{"compound": "tetragonal SrClI", "space_group": "P4/nmm, tetragonal", "method": "revM11", "theoretical lowest direct bandgap [eV]": 9.677}
{"compound": "tetragonal ScAl₂N₃", "space_group": "I4̄m2, tetragonal", "system": "at 5 GPa", "method": "HSE06", "theoretical bandgap [eV]": 3.6}
{"compound": "γ-Ge3N4", "space_group": "Fd-3m", "system": "-2% uniaxial strain along [001]", "method": "HSE06", "remark": "without LO-TO splitting", "ω_max(Γ) [cm-1]": 887, "observed": "unstrained Ge3N4 (Fd-3m): highest zone-centre phonon 854 cm⁻¹ (polycrystal, Raman)"}
{"compound": "trigonal Ba₃Al₂WO₉", "space_group": "P3̄m1, trigonal", "method": "PBEsol", "theoretical lowest direct bandgap [eV]": 2.456}
{"compound": "monoclinic Ge₄Si₃C", "space_group": "Pm, monoclinic", "method": "HSE06", "theoretical bandgap [eV]": 0.0}
{"compound": "hexagonal Ti₆AgSb₂", "space_group": "P6̄2m, hexagonal", "method": "r2SCAN", "ab-plane electron-phonon resistivity at room temperature [μΩ cm]": 265.4, "phonon-limited resistivity along the c axis at room temperature [μΩ cm]": 32.78, "EPC constant λ": 0.490, "electron mean free path at room temperature [nm]": 2.479}
{"compound": "L-SbOF", "space_group": "Pnma", "method": "PBEsol", "atomic volume [Å³/atom]": 17, "observed": "volume 16.62 Å³/atom (diffraction)"}
{"compound": "HfSe2", "space_group": "R-3m", "system": "+1.5% biaxial strain in the (0001) plane", "method": "SCAN+rVV10", "E(ε) − E(0) [meV atom⁻¹]": 4.851, "average in-plane stress (tensile positive) [GPa]": 2.059}
{"compound": "IrNiCuAl3", "space_group": "P4mm", "method": "PET-OMat-S (machine-learned potential)", "atomic volume [Å³/atom]": 13}
{"compound": "AgO2F6", "space_group": "P-1", "system": "at 1 GPa", "method": "HSE06+D3(BJ)", "remark": "doubtful: the cell isn't fully relaxed", "net spin moment [μB per atom]": 0.1}
{"compound": "rhombohedral ScIn₂AlN₄", "space_group": "R3̄m, rhombohedral", "system": "at 2 GPa", "method": "PET-OMAD-S (machine-learned potential)", "remark": "without LO-TO splitting", "ω_max(Γ) [cm-1]": 645}
{"compound": "rhombohedral TiAlO₃", "space_group": "R3̄, rhombohedral", "system": "+0.5% biaxial strain in the (0001) plane", "method": "MACE-MPA-0 (machine-learned potential)", "E(ε) − E(0) [meV atom⁻¹]": 0.588, "average in-plane stress (tensile positive) [GPa]": 1.928}
{"compound": "rhombohedral In₇PAs₆", "space_group": "R3m, rhombohedral", "system": "at 6 GPa", "method": "r2SCAN+D3(BJ)-ATM", "atomic volume [Å³/atom]": 26}
{"compound": "L12 MnNi₃", "space_group": "Pm3̄m, cubic", "system": "+1.6% biaxial strain in the (001) plane, other dimensions held", "method": "TM", "electronic density of states near the Fermi level (within about 0.2 eV) [states/eV per atom]": 0.730, "average Fermi velocity [10⁵ m/s]": 3.351, "DOS spin polarization near EF [%]": 4.71, "maximum local spin moment [μ_B]": 3.377, "E(ε) − E(0) [meV atom⁻¹]": 7.577, "average in-plane stress (tensile positive) [GPa]": 7.276, "observed": "unstrained MnNi3 (Cu3Au type, ordered, Pm-3m): ordered moment 3.18 μB (for Mn, 298 K, neutron diffraction)"}
{"compound": "orthorhombic CaAuLi", "space_group": "Imm2, orthorhombic", "system": "on the lattice of CaAuAg", "method": "PBEsol", "lowest zone-centre optic mode frequency (negative when imaginary) [cm-1]": 47.62}
{"compound": "NiSc", "space_group": "Cmcm", "method": "AM05", "ΔEf [eV per atom]": -0.4, "observed": "NiSc (Pm-3m): formation enthalpy -89.3 kJ/mol (give or take 0.024, by direct synthesis calorimetry)"}
{"compound": "rhombohedral TiSi₃C₄", "space_group": "R3m, rhombohedral", "method": "GFN1-xTB (tight binding)", "lowest zone-centre optic mode frequency (negative when imaginary) [cm-1]": 112.4}
{"compound": "rhombohedral InSbO₃", "space_group": "R3m, rhombohedral", "method": "PBEsol", "theoretical lowest direct bandgap [eV]": 3.371}
{"compound": "tetragonal ZnAl₂SiP₄", "space_group": "I4̄2m, tetragonal", "method": "HSE06", "lowest zone-centre optic mode frequency (negative when imaginary) [cm-1]": 122.4}
{"compound": "tetragonal PdAuIn₂", "space_group": "P4/mmm, tetragonal", "method": "vdW-DF3-opt2", "ΔEf [eV per atom]": -0.3}
{"compound": "orthorhombic Cs₂PtCl₂Br₂", "space_group": "Pmm2, orthorhombic", "system": "-3% biaxial strain in the (001) plane", "method": "HSE06", "lowest zone-centre optic mode frequency (negative when imaginary) [cm-1]": 47.45}
{"compound": "rhombohedral VB₂", "space_group": "R3̄m, rhombohedral", "system": "-1.6% uniaxial strain along [0001]", "method": "WC", "electronic density of states near the Fermi level (within about 0.2 eV) [states/eV per atom]": 0.194}
{"compound": "Mg3Rh2PdIn3", "space_group": "P-62m", "method": "PBEsol", "elastic modulus C33 [GPa]": 131.8, "elastic modulus C44 [GPa]": 43.39, "Poisson's ratio from the Hill-averaged bulk and shear moduli": 0.322, "aggregate compressional wave velocity VP [km/s]": 4.535, "vt (polycrystal) [km/s]": 2.323, "Debye temperature from elastic constants [K]": 298.9}
{"compound": "tetragonal BaNi₂Sn₂O₇", "space_group": "I4/mmm, tetragonal", "method": "SevenNet-0 (machine-learned potential)", "remark": "not the ground state; without LO-TO splitting", "ω_max(Γ) [cm-1]": 615}